Simulation summary

DFT-PBE gives GaInNAs in No. 156 a K0 of 66 GPa.
PW91 predicts that MgScGaSnN4 in Pm has a calculated bandgap energy of 1.12 eV.
PET-OMat-S (machine-learned potential) gives Al2AsSb in R3m a mean atomic volume of 26.8 Å³ per atom.
DFT-PBEsol gives tetrataenite (NiFe) a density ρ of 8.764 g/cm3, an average nearest-neighbour interatomic distance of 2.475 Å, a unit-cell parameter a of 2.475 Å, a c-axis length of 3.542 Å and a mean bond length between the Ni site and its 12 nearest neighbours of 2.485 Å. When it is measured, a = 2.533, c = 3.582 Å (tetrataenite, tetraauricupride type, primitive tetragonal cell, Z=1). When NiFe (tetrataenite, P4/mmm) is measured, the density is 8.28 g/cm³.
vdW-DF-C09 predicts that V3HfN4 in No. 65 has a magnetic moment per atom of 0.12 μB/atom.
SevenNet-l3i5 (machine-learned potential) gives hexagonal K3Sb (+2% (0001) biaxial strain, out-of-plane dimension fixed) an E_strained − E_unstrained of 3.521 meV atom⁻¹ and an average of the two in-plane principal stresses (tension taken as positive) of 0.623 GPa.
DFT-PBEsol gives ordered Ga0.5Al0.5Sb in No. 115 a mean atomic volume of 29.0 Å³ per atom.
PBE+D3(BJ) predicts that TiWSSe3 in No. 156 (-1.5% equibiaxial strain in (0001)) has a unit-cell parameter a of 3.264 Å, a c-axis length of 12.52 Å, a density ρ of 7.196 g/cm3, an average nearest-neighbour interatomic distance of 2.489 Å, a shortest center-to-vertex distance in the Se coordination polyhedron of 2.516 Å and a maximum distance from Se to its first-shell neighbors of 2.542 Å.
SevenNet-l3i5 (machine-learned potential) predicts that Mg4CBr4 in No. 139 (external pressure of 1.5 GPa) has a mean atomic volume of 19.9 Å³ per atom.
DFT-r2SCAN predicts that W2VTaS8 in No. 25 (in the TaNbW2S8 lattice) has a density of states within about 0.4 eV of the Fermi energy of 0.156 states/eV per atom, a DOS spin polarization near EF of -34.99 % and a highest spin magnetic moment among all atomic sites of 1.283 Bohr magnetons.
DFT-PBEsol predicts that Al10MoNb in No. 148 has an enthalpy of formation of -0.25 eV/atom.
DFT-PBEsol predicts that NbTaC in No. 156 (+3% equibiaxial strain in (10-10)) has an E_strained − E_unstrained of 32.30 meV atom⁻¹ and an average of the two in-plane principal stresses (tension taken as positive) of 12.06 GPa.
DFT-PBEsol gives WTi in No. 221 (+0.5% equibiaxial strain in (001)) a mean atomic volume of 15.5 Å³ per atom.
DFT (LDA) gives hexagonal MnPtGa in P63/mmc (spins alternating (10-10) planes) a density of states within about 0.4 eV of the Fermi energy of 0.662 states/eV per atom and a highest spin magnetic moment among all atomic sites of 3.476 Bohr magnetons.
DFT-PBE gives CuMnAs in No. 25 a density of states within about 0.2 eV of the Fermi energy of 0.515 states/eV per atom, a DOS spin polarization near EF of -18.13 % and a highest spin magnetic moment among all atomic sites of 4.001 Bohr magnetons. When CuMnAs (Pnma) is measured, the ordered moment is 4.3 μB (for Mn, give or take 0.2, at 6 K, by neutron diffraction, on a single crystal of Cu₀.₉₈Mn₀.₉₆As).
GW (G0W0 from PBE) gives Sr2BaO3 in No. 164 (-1% strain applied along the [0001] axis) a calculated Eg (direct) of 4.193 eV.
DFT-PBE gives IrAl in P3m1 (-1% biaxial strain in the (0001) plane) a calculated bandgap energy of 0.00 eV.
DFT-PBE predicts that YSeH in No. 187 (+1% equibiaxial strain in (0001)) has a static k value of 14.9.
PET-MAD-S 1.6 (machine-learned potential) gives MgZn3O4 in P3m1 (+2% uniaxial strain along [0001]) an E_strained − E_unstrained of 2.106 meV atom⁻¹ and a uniaxial stress (tension positive) of 2.924 GPa.
revPBE predicts that RuCo5 in P2/m (-0.5% uniaxial strain along [010]) has a density of states within about 0.2 eV of the Fermi energy of 1.342 states/eV per atom, a DOS spin polarization near EF of -47.19 % and a highest spin magnetic moment among all atomic sites of 1.820 Bohr magnetons.
PET-OMat-S (machine-learned potential) gives Ge7C in No. 156 a K0 of 66 GPa.
DFT-PBEsol predicts that Co8NbTi3 in No. 115 has an enthalpy of formation of -0.31 eV/atom.
DFT-PBEsol gives CdNi3Ge4O8 in No. 6 (remark: not the ground state) a magnetic moment per atom of 0.38 μB/atom.
r2SCAN+rVV10 predicts that Pt3Se4Te2 in P3m1 (+2% biaxial strain in the (0001) plane, other dimensions held) has a density of states within about 0.2 eV of the Fermi energy of 0.295 states/eV per atom.
MS2 gives Pb2SSe in R-3m (remark: doubtful: it includes the strain energy of another functional's geometry) an enthalpy of formation of -0.52 eV/atom.
PET-MAD-S 1.6 (machine-learned potential) gives ZrHfO4 in I-4m2 a mean atomic volume of 14.2 Å³ per atom.
TPSS predicts that ordered InP0.5As0.5 in No. 115 (external pressure of 2 GPa) has a mean atomic volume of 26.8 Å³ per atom.
DFT-PBE gives Rb2PtCl4 in P4/mmm (+3% uniaxial strain along [110]) a mean atomic volume of 32.8 Å³ per atom.
DFT-r2SCAN predicts that Al6GaNAs6 in No. 8 has a density ρ of 4.015 g/cm3, an average nearest-neighbour interatomic distance of 2.294 Å, a unit-cell parameter a of 12.85 Å, a lattice parameter b of 3.897 Å, a c-axis length of 11.52 Å and a cell angle beta (conventional cell) of 94.83 degrees.
DFT-HSE06 gives a sheet of PbO (on the lattice of SnO) a calculated bandgap energy of 4.04 eV.
DFT-PBEsol gives ordered Si2.5Ge0.5N4 in No. 9 (-1% equibiaxial strain in (001)) (remark: doubtful) a harmonic mean of the directional hole effective masses of 1.433 m_e.
GW (G0W0 from PBE) gives In4Se3S in P3m1 (remark: doubtful: differences from other cells or methods may come from unequal k-meshes, smearings or other settings) a calculated Eg (direct) of 0.941 eV.